## Na2PtC2 (P-3m1)
r²SCAN results
electronic dielectric constant: 9.46
ionic part of the relative permittivity: 3.77
refractive index: 3.07
linear birefringence: 2.395
R (below E_g): 0.259
electronic polarizability volume: 15.9 Å³ per formula unit

## Ba2CaNi3F12 (R-3m)
HSE06 results
electronic dielectric constant: 2.35
refractive index: 1.53
linear birefringence: 0.014
R (below E_g): 0.044
electronic polarizability volume: 18.7 Å³ per formula unit

## CaTa2O6 (C2/m)
HSE06 results
electronic dielectric constant: 3.53
refractive index: 1.88
linear birefringence: 0.169
R (below E_g): 0.093
electronic polarizability volume: 13.5 Å³ per formula unit

## Ca3Sb2 (P-3m1)
r2SCAN and r2SCAN+rVV10 results
electronic dielectric constant: 7.85
ionic part of the relative permittivity: 6.72
refractive index: 2.80
linear birefringence: 0.109
R (below E_g): 0.225
electronic polarizability volume: 27.7 Å³ per formula unit

## orthorhombic GeS2
HSE06 results
electronic dielectric constant: 4.63
refractive index: 2.15
linear birefringence: 0.186
R (below E_g): 0.134
electronic polarizability volume: 9.94 Å³ per formula unit
experiment: refractive index 2.25 (orthorhombic, single crystal, least principal value, yellow light)

## NaYP2O7 (P21)
r²SCAN results
electronic dielectric constant: 2.51
ionic part of the relative permittivity: 4.50
refractive index: 1.59
linear birefringence: 0.020
R (below E_g): 0.051
electronic polarizability volume: 12.3 Å³ per formula unit

## Ruddlesden–Popper Sr4Ti3O10
HSE06 results
electronic dielectric constant: 4.66
refractive index: 2.16
linear birefringence: 0.024
R (below E_g): 0.134
electronic polarizability volume: 28.1 Å³ per formula unit
experiment: electronic permittivity 4.7 (powder, infrared reflectivity fit)

## Ba2CoWO6 (Fm-3m)
PBEsol+U results
electronic dielectric constant: 5.30
ionic part of the relative permittivity: 18.5
refractive index: 2.30
linear birefringence: 0.000
R (below E_g): 0.155
electronic polarizability volume: 18.5 Å³ per formula unit

## Na2CoGeO4 (Pc)
HSE06 results
electronic dielectric constant: 2.81
refractive index: 1.68
linear birefringence: 0.024
R (below E_g): 0.064
electronic polarizability volume: 9.61 Å³ per formula unit

## AgInGeS4 (I-4)
HSE06 results
electronic dielectric constant: 5.65
refractive index: 2.38
linear birefringence: 0.011
R (below E_g): 0.166
electronic polarizability volume: 23.9 Å³ per formula unit

## HoSeF (Pnma)
HSE06 results
electronic dielectric constant: 4.58
refractive index: 2.14
linear birefringence: 0.183
R (below E_g): 0.132
electronic polarizability volume: 8.18 Å³ per formula unit

## Cs2ZrF6 (P-3m1)
HSE06 results
electronic dielectric constant: 2.20
refractive index: 1.48
linear birefringence: 0.023
R (below E_g): 0.038
electronic polarizability volume: 12.0 Å³ per formula unit

## CaNb2O6 (C2/m)
HSE06 results
electronic dielectric constant: 3.75
refractive index: 1.94
linear birefringence: 0.186
R (below E_g): 0.102
electronic polarizability volume: 14.2 Å³ per formula unit
experiment: CaNb2O6 (Pbcn): refractive index 2.19 (along c, immersion in S-Se melts)

## BaHfV2O8 (P-3m1)
HSE06 results
electronic dielectric constant: 3.42
refractive index: 1.85
linear birefringence: 0.055
R (below E_g): 0.089
electronic polarizability volume: 21.2 Å³ per formula unit

## AgMgP2O7 (C2)
r2SCAN and HSE06 results
electronic dielectric constant: 3.67
ionic part of the relative permittivity: 5.91
refractive index: 1.92
linear birefringence: 0.379
R (below E_g): 0.099
electronic polarizability volume: 14.1 Å³ per formula unit

## CaAlB3O7 (Cmme)
r²SCAN results
electronic dielectric constant: 3.00
ionic part of the relative permittivity: 8.14
refractive index: 1.73
linear birefringence: 0.010
R (below E_g): 0.072
electronic polarizability volume: 9.73 Å³ per formula unit
experiment: refractive index 1.717 (johachidolite, at 589 nm, single value)

## TlNdS2 (R-3m)
r2SCAN and r2SCAN+rVV10 results
electronic dielectric constant: 6.67
ionic part of the relative permittivity: 15.2
refractive index: 2.58
linear birefringence: 0.048
R (below E_g): 0.195
electronic polarizability volume: 17.3 Å³ per formula unit

## delafossite AgInO2
r²SCAN results
electronic dielectric constant: 5.08
ionic part of the relative permittivity: 3.39
refractive index: 2.25
linear birefringence: 0.073
R (below E_g): 0.149
electronic polarizability volume: 8.12 Å³ per formula unit

## AgAlSiO4 (I-4)
HSE06 results
electronic dielectric constant: 2.72
refractive index: 1.65
linear birefringence: 0.005
R (below E_g): 0.060
electronic polarizability volume: 8.25 Å³ per formula unit

## LiAg3O2 (Ibam)
HSE06 results
electronic dielectric constant: 6.00
refractive index: 2.45
linear birefringence: 0.083
R (below E_g): 0.177
electronic polarizability volume: 12.5 Å³ per formula unit

## Cs3Lu2Cl9 (R-3c)
r2SCAN and r2SCAN+rVV10 results
electronic dielectric constant: 2.82
ionic part of the relative permittivity: 3.34
refractive index: 1.68
linear birefringence: 0.000
R (below E_g): 0.064
electronic polarizability volume: 38.4 Å³ per formula unit

## ThCu2P2 (P-3m1)
HSE06 results
electronic dielectric constant: 18.0
refractive index: 4.24
linear birefringence: 0.404
R (below E_g): 0.382
electronic polarizability volume: 18.3 Å³ per formula unit

## TiBr2 (P-3m1)
r2SCAN+U+rVV10 and HSE06 results
electronic dielectric constant: 3.79
ionic part of the relative permittivity: 1.12
refractive index: 1.95
linear birefringence: 0.221
R (below E_g): 0.103
electronic polarizability volume: 9.38 Å³ per formula unit

## MgGa2Te2Se2 (C2)
HSE06 results
electronic dielectric constant: 6.63
refractive index: 2.57
linear birefringence: 0.043
R (below E_g): 0.194
electronic polarizability volume: 31.1 Å³ per formula unit

## K3LiP2O7 (C2221)
r²SCAN results
electronic dielectric constant: 2.33
ionic part of the relative permittivity: 3.88
refractive index: 1.53
linear birefringence: 0.012
R (below E_g): 0.043
electronic polarizability volume: 13.7 Å³ per formula unit

## Nd(HCO2)3 (R3m)
HSE06 results
electronic dielectric constant: 2.82
refractive index: 1.68
linear birefringence: 0.018
R (below E_g): 0.064
electronic polarizability volume: 11.9 Å³ per formula unit

## Ca5Te3O14 (Cmce)
r²SCAN results
electronic dielectric constant: 3.57
ionic part of the relative permittivity: 15.8
refractive index: 1.89
linear birefringence: 0.032
R (below E_g): 0.095
electronic polarizability volume: 31.3 Å³ per formula unit

## BaAg2GeS4 (I222)
r²SCAN results
electronic dielectric constant: 5.89
ionic part of the relative permittivity: 5.84
refractive index: 2.43
linear birefringence: 0.188
R (below E_g): 0.173
electronic polarizability volume: 28.3 Å³ per formula unit

## SrBiAlS4 (P21/m)
HSE06 results
electronic dielectric constant: 6.23
refractive index: 2.50
linear birefringence: 0.170
R (below E_g): 0.183
electronic polarizability volume: 25.7 Å³ per formula unit

## MgAgAs-type HoAuSn
r²SCAN results
electronic dielectric constant: 19.5
ionic part of the relative permittivity: 0.91
refractive index: 4.41
linear birefringence: 0.000
R (below E_g): 0.397
electronic polarizability volume: 15.1 Å³ per formula unit

## PdP2S6 (C2)
r2SCAN and r2SCAN+rVV10 results
electronic dielectric constant: 10.9
ionic part of the relative permittivity: 1.31
refractive index: 3.31
linear birefringence: 1.188
R (below E_g): 0.287
electronic polarizability volume: 34.4 Å³ per formula unit

## Li2PtO3 (C2/m)
r²SCAN results
electronic dielectric constant: 5.04
ionic part of the relative permittivity: 12.8
refractive index: 2.25
linear birefringence: 0.424
R (below E_g): 0.147
electronic polarizability volume: 7.62 Å³ per formula unit